DFT results

Calculations on La2LiNiSb4 [P-4m2, no. 115] with PET-OMat-S (machine-learned potential) (remark: without LO-TO splitting) yield a maximum zone-center phonon frequency (no LO-TO splitting) of 411 cm-1.

Calculations on β-HgS with r²SCAN (remark: without LO-TO splitting) yield a maximum zone-center phonon frequency (no LO-TO splitting) of 156 cm-1. Experiment gives HgS (F-43m) a highest zone-centre phonon of 177 cm⁻¹ (film, optical spectra).

Calculations on AlGaIn2Se6 [P-6m2, no. 187] with r²SCAN (remark: without LO-TO splitting) yield a maximum zone-center phonon frequency (no LO-TO splitting) of 356 cm-1.

With PET-MAD-S 1.6 (machine-learned potential), we obtain for a 2D slab of S2Sn (remark: without LO-TO splitting) a maximum zone-center phonon frequency (no LO-TO splitting) of 367 cm-1.

Calculations on Bi2GeSe2Te2 [I-4m2, no. 119] with PET-OMat-S (machine-learned potential) (remark: without LO-TO splitting) yield a maximum zone-center phonon frequency (no LO-TO splitting) of 140 cm-1.

With SevenNet-0 (machine-learned potential), we obtain for Cr2Tl [I4/mmm] (+1% uniaxial strain along [001]) (remark: without LO-TO splitting) a maximum zone-center phonon frequency (no LO-TO splitting) of 196 cm-1.

Calculations on rock-salt LuS [Fm-3m] with revTPSS (remark: without LO-TO splitting) yield a maximum zone-center phonon frequency (no LO-TO splitting) of 292 cm-1.

Calculations on rhombohedral Al4C3 (+4.5% biaxial strain in (0001), no Poisson relaxation) with PET-MAD-S 1.6+D3(BJ) (machine-learned potential) (remark: without LO-TO splitting) yield a maximum zone-center phonon frequency (no LO-TO splitting) of 864 cm-1. When unstrained Al4C3 (R-3m) is measured, the highest zone-centre phonon is 864.4 cm⁻¹ (powder, Raman).

With GGA-PBE, we obtain for Li2AgAl [Fm-3m] (remark: without LO-TO splitting) a maximum zone-center phonon frequency (no LO-TO splitting) of 387 cm-1.

Calculations on CaClF [P6_3/mmc, no. 194] with GGA-PBE (remark: without LO-TO splitting) yield a maximum zone-center phonon frequency (no LO-TO splitting) of 322 cm-1.

Calculations on GeN4Si2 [P1, no. 1] (+1% strain applied along the [010] axis) with r²SCAN (remark: without LO-TO splitting) yield a maximum zone-center phonon frequency (no LO-TO splitting) of 1022 cm-1.

Calculations on Ba2OTe [R-3m, no. 166] (biaxial ε∥ = -0.75%, (11-20) plane) with GGA-PBE (remark: without LO-TO splitting) yield a maximum zone-center phonon frequency (no LO-TO splitting) of 214 cm-1.